DFT results

We ran PBEsol on SrHgGeSe4 (space group Ama2) (at 3 GPa) and found that its V/N is 25.3 A^3/atom. In the lab, SrHgGeSe4 (Ama2) at ambient pressure shows a volume of 27.61 Å³/atom (293 K, diffraction).
When Pb4Sn3S6Se (space group Cm) (+1% uniaxial strain along [010]) is calculated with r²SCAN, the V/N is 26.6 A^3/atom.
When C3H20N4S10 (space group Fmm2) is calculated with MACE-MPA-0+D3(BJ) (machine-learned potential), the V/N is 13.5 A^3/atom.
When TiMo5Al2 (space group P-4m2) is calculated with PBEsol, the V/N is 15.0 A^3/atom.
We ran rev-vdW-DF2 on NbW3S3Se5 (space group P3m1) (-1% biaxial strain in the (0001) plane) and found that its V/N is 19.5 A^3/atom.
We ran PBEsol on AgInSb (space group R3m) (remark: doubtful: it relaxed to a cell whose proportions differ from the given one's by over 8%) and found that its V/N is 22.7 A^3/atom.
When Ta2AgCo3Ni2 (space group Cmmm) is calculated with r²SCAN, the V/N is 12.6 A^3/atom.
When Sb4TeSe3Cl4 (space group P3m1) is calculated with LDA, the V/N is 27.1 A^3/atom.
When Hf3W2Se9Te (space group P3m1) is calculated with r2SCAN+rVV10, the V/N is 23.7 A^3/atom.
We ran r²SCAN on Sc3Ti3FeBiSb (space group P-6) and found that its V/N is 20.6 A^3/atom.
We ran SevenNet-0 (machine-learned potential) on Sr2Ti2Sb2OF2 (space group I4/mmm) and found that its V/N is 20.0 A^3/atom.
When Hg2Zn5S7 (space group I-4m2) is calculated with Stillinger-Weber (force field), the V/N is 21.2 A^3/atom.
When RbZnInCl6 (space group P312) is calculated with r²SCAN, the V/N is 29.6 A^3/atom.
When In5GaAl2N2P6 (space group Cm) (-2% uniaxial strain along [001]) is calculated with MACE-MPA-0 (machine-learned potential), the V/N is 21.3 A^3/atom.
We ran PET-MAD-S 1.6 (machine-learned potential) on InBi3Se2Te4 (space group Imm2) and found that its V/N is 31.3 A^3/atom.
When orthorhombic MgSiN2 (+0.8% uniaxial strain along [001]) is calculated with r²SCAN, the V/N is 10.6 A^3/atom.